DFT results

According to PET-OMAD-S (machine-learned potential), NbIr (P4/mmm) has an atomic volume of 16 Å³ per atom. In the lab, it shows a volume of 15.66 Å³/atom (diffraction).
According to DFT-PBEsol, AlB2-type TaB2 (P6/mmm) (remark: doubtful; without LO-TO splitting) has an ω_max(Γ) of 824 cm-1.
At the DFT-PBEsol level, bct elemental tin (I4/mmm) shows an in-plane ρλ product of 5.683 10⁻¹⁶ Ω m² and a ρλ along the c-axis of 6.581 10⁻¹⁶ Ω m².
According to PBE+D3, rock-salt LaSb (Fm-3m) (-3% biaxial strain in the (001) plane) (remark: doubtful) has a density of states within about 0.2 eV of the Fermi energy of 0.170 states/eV per atom.
According to DFT-PBEsol, ZrTiN2 (P4/mmm) (1 + 1 superlattice) has a density of states within about 0.4 eV of the Fermi energy of 0.407 states/eV per atom, a direction-averaged Drude plasma frequency of 7.842 eV, an intraband plasma frequency ωp (E ∥ ab) of 7.834 eV, an intraband plasma frequency ωp (E ∥ c) of 7.858 eV, an orientationally averaged ρλ figure of merit of 6.342 10⁻¹⁶ Ω m² and an in-plane ρλ product of 6.365 10⁻¹⁶ Ω m².
At the DFT-PBEsol level, TiTaMoAl (P4mm) shows an in-plane ρλ product of 22.34 10⁻¹⁶ Ω m², a νH of 0.298, a longitudinal sound velocity vl (polycrystalline) of 5.490 km/s, a vt (polycrystal) of 2.944 km/s and a Debye temperature derived from elastic moduli of 388.0 K.
At the DFT-PBEsol level, Li₅Zn₂ (R-3m) (on the lattice of Li5Sn2) shows an electrical resistivity at 300 K of 27 μΩ-cm.
According to DFT-PBEsol, SrHgO₂ (R-3m) (-1.5% biaxial strain in the (0001) plane) has a shear modulus (VRH average) of 14.19 GPa, a polycrystalline Young's modulus (Hill) of 39.78 GPa, an elastic stiffness constant C11 of 81.83 GPa, an elastic stiffness constant C12 of 39.25 GPa and an elastic stiffness constant C13 of 55.76 GPa.
At the PET-MAD-S 1.6 (machine-learned potential) level, NaSnSi (P4/nmm) shows an atomic volume of 26 Å³ per atom.
At the revPBE level, 211 MAX phase Nb₂AlC (at 2 GPa) shows a density of states within about 0.2 eV of the Fermi energy of 0.388 states/eV per atom.
At the PET-OMAD-S (machine-learned potential) level, cubic SrF2 (Fm-3m) (at 6 GPa) shows an atomic volume of 15 Å³ per atom. In the lab, SrF2 (Fm-3m) at ambient pressure shows a volume of 16.26 Å³/atom (diffraction).
According to DFT-PBE, ordered Sc₀.₅Ga₀.₅N (P3m1) (-1.5% biaxial strain in the (0001) plane) has a strain energy of 4.727 meV/atom and an average in-plane stress (σxx + σyy)/2 (tensile > 0) of -3.811 GPa.